* NbSiSb (P4/nmm): r2SCAN, for the best-conducting or the mean polarisation lowest plasmon energy for the most conductive or the average polarisation 19.28 eV
* wurtzite MgS (P63mc): DFT-PBEsol mean atomic volume 22.6 Å³ per atom [lab value: MgS (Fm-3m): volume = 17.61 Å³/atom (diffraction)]
* ZnGa6Al (Pm): r2SCAN+rVV10 magnetic moment per atom 0.00 Bohr magnetons per atom
* TaCoSi (P-62m): r2SCAN+rVV10 formation energy per atom -0.57 eV/atom